Simulation summary

| Formula | Symmetry | Case | lab value | Theory | Remark | Result |
|---|---|---|---|---|---|---|
| tetragonal Zn26PtO27 | I4/mmm, tetragonal | - | - | r2SCANh | - | atomic volume 9.8 Å³ per atom |
| orthorhombic Ge2(CN2)N2 | Pbca, orthorhombic | - | - | DFT-r2SCAN | - | density 3.46 g/cm3; formation energy with respect to competing phases 119 meV per atom; E_coh per atom 4.90 eV atom⁻¹ |
| trigonal Zn2Sc3In5Sn2O18 | P3, trigonal | - | - | DFT-r2SCAN | - | high-frequency dielectric constant 4.32; lowest zone-centre optical mode frequency 73 cm⁻¹; highest zone-centre phonon wavenumber with the longitudinal-optical (LO) correction 686 cm⁻¹ |
| Hf3B4N | P63/mmc | - | - | DFT-r2SCAN | - | heat of formation -1.25 eV atom⁻¹ |
| Ho2Co2Al | Immm | (001) surface | - | RPBE | on (001), nearest to Co and Ho | RPBE activation energy for N2 dissociation from the gas phase 0.59 eV |
| NaCrF6 | P42/mcm | (113) surface | - | r2SCAN+U+rVV10 | - | surface energy 0.30 J m-2 |
| (010)-oriented orthorhombic La2AcBC2N surface | Cmcm, orthorhombic | - | - | DFT-r2SCAN | - | vacuum work function 1.82 eV |
| rhombohedral NaSrZnSiC6 | R3m, rhombohedral | - | - | DFT-r2SCAN | - | bulk modulus 91 GPa |
| orthorhombic KTaMoO6 | Pnma, orthorhombic | - | - | DFT-HSE06 | - | heat of formation -2.41 eV atom⁻¹ |
| monoclinic perovskite BiScO3 | - | - | - | DFT-r2SCAN | - | bulk modulus 97 GPa |
| trigonal LiTlBaMgMoO4(PO4)2 | P-3, trigonal | - | - | r2SCAN+rVV10 | - | heat of formation -2.42 eV atom⁻¹ |
| Bi7Cu8TcO8Se8 | P4mm | - | - | DFT-r2SCAN | - | heat of formation -0.68 eV atom⁻¹ |
| cubic antiperovskite Sr3SiO | Pm-3m, cubic | - | - | r2SCAN+rVV10 | - | density 4.04 g/cm3; formation energy with respect to competing phases 12 meV per atom; E_coh per atom 4.22 eV atom⁻¹ |
| orthorhombic ordered Ga0.5Al0.5As | Pna2_1, orthorhombic | - | - | DFT-r2SCAN | - | computed direct band gap 1.64 eV |
| HfPt5Sn | P4/mmm | - | - | DFT-r2SCAN | - | atomic volume 17.5 Å³ per atom |
| c-BP | - | - | formation enthalpy = -115 kJ/mol (give or take 0.024, from β-rhombohedral boron and white phosphorus, at 298 K, by fluorine combustion calorimetry) | DFT-HSE06 | - | heat of formation -0.49 eV atom⁻¹ |
| (0001)-oriented rhombohedral CsTl2Bi2Ta3O12 surface | R-3m, rhombohedral | - | - | DFT-r2SCAN | - | IP 4.42 eV |
| cubic In3Si23 | Pm-3n, cubic | - | - | DFT-r2SCAN | - | atomic volume 20.3 Å³ per atom |
| (101)-oriented tetragonal RhIn2Sn surface | P4_2/mnm, tetragonal | - | - | r2SCAN+rVV10 | - | surface energy 0.72 J m-2 |
| rhombohedral Mg3TeO6 | R-3, rhombohedral | - | - | DFT-r2SCAN | - | bulk modulus 137 GPa |
| ZrPo2 | P-3m1 | - | - | r2SCAN+D4 | - | net magnetization 0.00 μ_B/atom |
| monoclinic ordered PtIn0.75Ga0.25 | P2_1/m, monoclinic | - | - | DFT-r2SCAN | - | heat of formation -0.65 eV atom⁻¹ |
| Ag5Hg2In5(SO4)12 | P2 | - | - | DFT-HSE06 | - | heat of formation -1.30 eV atom⁻¹ |
| (20-1)-oriented monoclinic TaTe2 surface | C2/m, monoclinic | - | - | r2SCAN+rVV10 | - | vacuum work function 4.93 eV |
| tetragonal Na2Th8(CN2)5N8 | I4/mmm, tetragonal | - | - | G0W0 from r2SCAN | - | computed G₀W₀ quasiparticle band gap 2.30 eV |
| monoclinic Sr5Bi2SnO12 | P2_1/c, monoclinic | - | - | DFT-HSE06 | - | computed Eg (with SOC) 2.41 eV |
| orthorhombic LiAlC | Pnma, orthorhombic | - | - | r2SCAN+rVV10 | - | shear modulus G 131 GPa; modulus of elasticity in tension 291 GPa |
| CuAu5Tl3As4P2 | P21/m | - | - | DFT-r2SCAN | - | shear modulus G 18 GPa; modulus of elasticity in tension 48 GPa |
| Ta37Se30 | Pm | no spin | - | r2SCAN+rVV10 | - | density 11.09 g/cm3; E_coh per atom 6.47 eV atom⁻¹; density of states at the Fermi energy 0.431 per eV per atom |
| (100)-oriented cubic Cu5CdV2O12 surface | Pn-3, cubic | - | - | DFT-r2SCAN | - | surface energy 0.87 J m-2 |
| Ca3(BO3)2 | R-3c | - | - | r2SCAN+U ΔSCF, scaled to measurement | - | first 4f-to-5d absorption energy E_abs of Ce(III) 3.46 eV; Ce³⁺ 5d → 4f emission band position 3.16 eV |
| triclinic PbTe23S12O84 | P1, triclinic | - | - | r2SCAN+rVV10 | - | computed Eg 1.87 eV |